First-principles data

| compound | space group | case | method | remark | result | observed |
|---|---|---|---|---|---|---|
| Na2PdH4 (sodium palladium hydride) | I4/mmm, #139 | (100) slab, 13.1 Å film | r²SCAN | - | E_vac − E_CBM 3.4 eV | - |
| PtPd4 | I4/m | (110) surface, 13.0 Å film | HSE12s | - | work function φ 4.9 eV | - |
| LaSnSe | I4/mmm | (100) surface, 4.2 Å film | r²SCAN+SOC | - | calculated E_gap 0.0 eV | - |
| Ti2CoAl intermetallic | R3m, #160 | (11-20) slab, 7.1 Å film | GGA-PBEsol | - | ⟨d_NN⟩ 2.413 Å; height difference between the highest and lowest nuclei in the film 5.730 Å; minimum atomic pair distance r_min 2.240 Å | - |
| TaTi3Si2Ge2 | Pmm2 | Mo substituting for Ta, 1 in 4 | vdW-DF3-opt2 | - | average DOS within approximately ±0.4 eV of the Fermi level 0.590 states/eV per atom | - |
| HfIr2In | I4/mmm | - | optB88-vdW | doubtful: it includes the strain energy of another functional's geometry | formation enthalpy -0.6 eV/atom | - |
| CaNi2Cu4 | I4/mmm | (100) surface, 9.3 Å film | r²SCAN | - | ⟨d_NN⟩ 2.450 Å; height difference between the highest and lowest nuclei in the film 8.548 Å; minimum atomic pair distance r_min 2.361 Å | - |
| Be2SnSiSb2As2 | P1, #1 | - | HSE | - | V/N 23 Å³ per atom | - |
| MgPd2Au5 intermetallic | Pbam, #55 | Ag replacing Pd (Ag_Pd), 1 in 8 | r²SCAN | - | average DOS within approximately ±0.4 eV of the Fermi level 0.254 states/eV per atom | - |
| Mg3HgTe4 (magnesium mercury telluride) | P-43m, #215 | - | r²SCAN | - | modulus of rigidity (Hill average) 13.67 GPa; Hill Young's modulus E_H 36.64 GPa; elastic stiffness coefficient c11 49.21 GPa; elastic stiffness coefficient c12 32.84 GPa; elastic stiffness coefficient c44 19.26 GPa; isotropic Poisson ratio (VRH) 0.341 | - |
| BaPdAg2Ga4 intermetallic | R-3m, #166 | (10-10) slab, 6.3 Å film | HSE | - | work function φ 3.7 eV | - |
| Cu2GeS2Te | Imm2, #44 | - | GGA-PBEsol | - | B_0 75 GPa | - |
| AgIn2Po3At | P1, #1 | Al replacing In (Al_In) (next to 4 Po), 1 in 8 | optB88-vdW | - | calculated HOMO-LUMO gap 0.000 eV | - |
| Sc2AgGa intermetallic | P4/mmm, #123 | (110) slab, 4.7 Å film | r²SCAN | - | average DOS within approximately ±0.2 eV of the Fermi level 0.937 states/eV per atom | - |
| Ti2RhC (titanium rhodium carbide) | R-3m, #166 | - | GGA-PBEsol | - | lowest Γ-point phonon frequency excluding acoustic modes (imaginary reported as negative) 88.85 1/cm | - |
| MgNiO3 (magnesium nickel oxide) | R-3, #148 | - | GGA-PBEsol | - | B_0 178 GPa | - |
| Sc2IrCo | Fm-3m | (110) surface, 4.4 Å film | BEEF-vdW | - | maximum spin magnetic moment on a single atom 0.000 μ_B | - |
| Y2RuNi3Ga4 intermetallic | P-4m2, #115 | neutral Ga-site vacancy (V_Ga) (site 1 of 3), 30-atom cell | r²SCAN | - | average DOS within approximately ±0.4 eV of the Fermi level 0.562 states/eV per atom | - |
| RbCdInBr6 (rubidium cadmium indium bromide) | P312, #149 | - | r²SCAN | - | formation enthalpy -1.4 eV/atom | - |
| TaCoNiSi3 (tantalum cobalt nickel silicide) | R3m, #160 | (11-20) slab, 5.8 Å film | GGA-PBEsol | - | average DOS within approximately ±0.2 eV of the Fermi level 0.449 states/eV per atom | - |
| Mn4NiAuN2 | P-6m2 | (11-20) surface, 7.0 Å film | r²SCAN | - | magnetization M 2.0 μ_B/atom | - |
| YbCu2 intermetallic | I4_1/amd, #141 | - | PBEsol+SOC | - | average DOS within approximately ±0.4 eV of the Fermi level 0.496 states/eV per atom | - |
| Zr3TaSe8 (zirconium tantalum selenide) | R-3m, #166 | nanosheet, 2 layers | HSE06+D3(BJ) | - | calculated E_gap 0.0 eV | - |
| ScIn2Ga2N5 (scandium indium gallium nitride) | Cm, #8 | - | HSE | - | modulus of rigidity (Hill average) 68.67 GPa; Hill Young's modulus E_H 180.6 GPa; isotropic Poisson ratio (VRH) 0.315; aggregate compressional wave velocity V_P 6.532 km s⁻¹; v_t (polycrystal) 3.396 km s⁻¹; Debye temperature derived from elastic moduli 475.2 K | - |
| ZrTa4C3 (zirconium tantalum carbide) | P6_3/mmc, #194 | Hf replacing Zr (Hf_Zr), 25% Hf | r²SCAN | - | average DOS within approximately ±0.4 eV of the Fermi level 0.469 states/eV per atom | - |
| GaAlNAs | Pmn2_1, #31 | (100) slab, 3.5 Å film | HISS | - | calculated E_gap 3.1 eV | - |
| Y2O3 (yttria) | C2/m, #12 | - | r²SCAN | - | V/N 14 Å³ per atom | Y2O3 (Ia-3): volume = 15.07 Å³/atom (298 K, diffraction) |
| antifluorite magnesium germanide | - | (110) slab, 11.2 Å film | rSCAN | doubtful: it includes the strain energy of another functional's geometry | surface formation energy 0.9 J m-2 | - |
| ScRhCuAl intermetallic | F-43m, #216 | (110) slab, 10.9 Å film | HISS | - | average DOS within approximately ±0.2 eV of the Fermi level 0.451 states/eV per atom | - |
| HfPtGe (hafnium platinum germanide) | Pnma, #62 | neutral Hf antisite on the Pt site (Hf_Pt), 24-atom cell | rev-vdW-DF2 | - | calculated HOMO-LUMO gap 0.000 eV | - |
| NaScAs2O7 | C2, #5 | neutral As-site vacancy (V_As), 33-atom cell, from the pure elements | LDA | doubtful: it includes the strain energy of another functional's geometry | E_f 8.3 eV | - |
| layered perovskite potassium tetrafluorozincate | - | (001) slab, 13.0 Å film | HSE | - | calculated E_gap 6.3 eV | - |